DFT results

LiHg3, (0001) film, about 7 Å thick, with Au for the outermost Hg by LDA → calculated band gap Eg 0.00 eV
GaPO₄(1 0 0) surface (I4̄), 4.9 Å thick film by HSE → calculated band gap Eg 4.85 eV [observed: bulk GaPO4 (P3121): band gap 7.1 eV]
TiSi₃C₄ (P3m1) by HSE → calculated band gap Eg 1.94 eV
PdZn, (101) surface slab, ~9 Å thick, outermost Zn replaced by Mg by LDA → calculated band gap Eg 0.00 eV